First-principles data

When potassium tetrafluoromanganate(III) (P2_1/c, No. 14) is calculated with PBEsol, the largest spin moment on one atom is 3.313 μB. Experimentally, it has an ordered moment of 2.83 μB (for Mn, 1.5 K, neutron powder diffraction).

We ran r2SCAN on the (110) face of MnPdGa2 (P4/mmm, No. 123) (3.9 Å thin film) and found that its density of states within about 0.2 eV of the Fermi level is 0.486 states/eV per atom, its spin polarisation near the Fermi level is -26.56 % and its largest spin moment on one atom is 3.730 μB.

We ran HSE06 on N_i^{0} in MgRhCu2 (P4/mmm, No. 123) (relative to the pure elements, supercell of 32 atoms) (remark: doubtful: it includes the strain energy of another functional's geometry) and found that its formation energy is 1.01 eV.

We ran mBEEF on Co2Pt3 (I4/mmm, No. 139) (remark: doubtful: it includes the strain energy of another functional's geometry) and found that its formation energy is -0.20 eV/atom.

When Rh2ZnB (P2_1/m, No. 11) is calculated with HSE06, the density of states within about 0.4 eV of the Fermi level is 0.246 states/eV per atom.

When the (100) face of LaRuGe (P4/nmm, No. 129) (17.2 Å thin film) is calculated with r2SCAN, the mean distance to the nearest neighbour is 2.637 Å, the distance between the film's outermost nuclei is 15.82 Å and the shortest distance between two atoms is 2.465 Å.

When the (100) face of CaAgAsO4 (I-4, No. 82) (11.1 Å thin film) is calculated with HSE06, the ionization potential is 6.85 eV.

We ran mTASK on the (11-20) surface of FrK2H3 (P-3m1) (6.2 Å film) and found that its ionization potential is 3.47 eV.

When RhNbSe2Te2 (Pm, No. 6) is calculated with r2SCAN+D3(BJ), the density of states within about 0.2 eV of the Fermi level is 0.142 states/eV per atom.

We ran r2SCAN on ordered Ge0.1875Si0.8125 (C2, No. 5) and found that its lattice constant a is 12.26 Å, its lattice constant b is 5.484 Å and its lattice constant c is 10.96 Å.

When Pd6AuAg (P4/mmm, No. 123) is calculated with r2SCAN, the density of states within about 0.4 eV of the Fermi level is 1.079 states/eV per atom.

We ran HSE06 on Pd substituting for Al in V2AlC MAX phase (P63/mmc) (1 in 8) (remark: doubtful: it includes the strain energy of another functional's geometry) and found that its substitution energy is 0.16 eV.

We ran r2SCAN+rVV10 on Mg2Ga2S5 (P-3m1, No. 164) and found that its computed widest gap near the Fermi level is 1.845 eV and its computed gap between filled and empty levels is 1.845 eV.

We ran r2SCAN on the (11-20) face of Ni2CuAl4 (R-3m, No. 166) (4.1 Å thin film) and found that its mean distance to the nearest neighbour is 2.413 Å, its distance between the film's outermost nuclei is 2.240 Å and its shortest distance between two atoms is 2.388 Å.

When Ti_Ta (site 3 of 3) in ordered Ta0.75Nb0.25Mo (P4/mmm, No. 123) (substitution level 1/12) is calculated with GAM (remark: doubtful: it includes the strain energy of another functional's geometry), the substitution energy is 0.49 eV.

We ran r2SCAN on ScHfTaO6 (P4_2nm, No. 102) (remark: doubtful) and found that its electron effective mass is 1.56 m_e.

We ran PBEsol on the (100) face of ordered GaP0.2Sb0.8 (Imm2, No. 44) (4.2 Å thin film) and found that its ionization potential is 4.97 eV.

We ran PBEsol on CoPd (Pmma) (remark: doubtful) and found that its density of states within about 0.4 eV of the Fermi level is 1.144 states/eV per atom, its largest spin moment on one atom is 1.897 μB and its energy of mixing from Co and Pd in the P63/mmc structure is 51.18 meV/atom. When Co0.5Pd0.5 (alloy, Fm-3m) is measured, the ordered moment is 1.97 μB (for Co, magnetic diffuse neutron scattering).

When the (101) face of TaWSi4 (P4/mmm, No. 123) (12.0 Å thin film) is calculated with PBEsol, the work function is 5.02 eV.

We ran PBEsol+D3 on Sr2SbAsO6 (C2/m, No. 12) (remark: doubtful) and found that its electron effective mass is 0.32 m_e.

When L12 NbIr3 is calculated with SCAN+rVV10, the density of states within about 0.2 eV of the Fermi level is 0.337 states/eV per atom and the mean Fermi velocity is 6.513 10⁵ m/s.

When Hf substituting for Ta (next to 7 Al, 5 Cu, 1 Ta and 3 W) in Ta3WCu4Al4 (Cm) (1 in 9) is calculated with r2SCAN, the substitution energy is -0.17 eV.

We ran r2SCAN+rVV10 on Ti2WRh (P4/mmm, No. 123) and found that its density of states within about 0.2 eV of the Fermi level is 0.607 states/eV per atom and its mean Fermi velocity is 4.240 10⁵ m/s.

We ran LDA on Cu_Al in aluminium diboride (P6/mmm, No. 191) (substitution level 1/18) and found that its density of states within about 0.4 eV of the Fermi level is 0.113 states/eV per atom.

We ran r2SCAN on Zr3Ir (I-42m, No. 121) and found that its lattice constant a is 10.77 Å, its lattice constant c is 5.725 Å, its density is 9.323 g/cm³, its mean distance to the nearest neighbour is 2.761 Å and its shortest distance between two atoms is 2.734 Å. In the lab, Zr3Ir (I-42m) shows a = 10.788, c = 5.662 Å (diffraction).

When Hf4NbC5 (C2/m) is calculated with PBEsol, the density of states within about 0.4 eV of the Fermi level is 0.216 states/eV per atom.

We ran HSE06 on Ba8GaFe3Se4 (Cm, No. 8) and found that its computed band gap is 0.00 eV.

We ran r2SCAN on As substituting for S (site 1 of 3) in Cu2ZnSiS4 (Pmn21) (1 in 16) and found that its net spin moment of the cell is 0.991 μB and its largest spin moment on one atom is 0.179 μB.

We ran rev-vdW-DF2 on N substituting for C in LuB2C2 (P4/mbm) (12.5% N) and found that its density of states within about 0.4 eV of the Fermi level is 0.176 states/eV per atom.

We ran HSE06 on MgIr2In (Fm-3m, No. 225) and found that its computed band gap is 0.00 eV.

We ran PBEsol on Na2Cd2PBi (Cm, No. 8) and found that its reflectance at 589 nm is 39.12 %, its refractive index at 589 nm is 3.612, its extinction coefficient at 589 nm is 1.569, its refractive index at 193 nm is 0.705 and its extinction coefficient at 193 nm is 1.960.

We ran PET-MAD-S 1.6 (machine-learned potential) on Ta3Pd2 (I4/mmm, No. 139) and found that its bulk modulus is 177 GPa.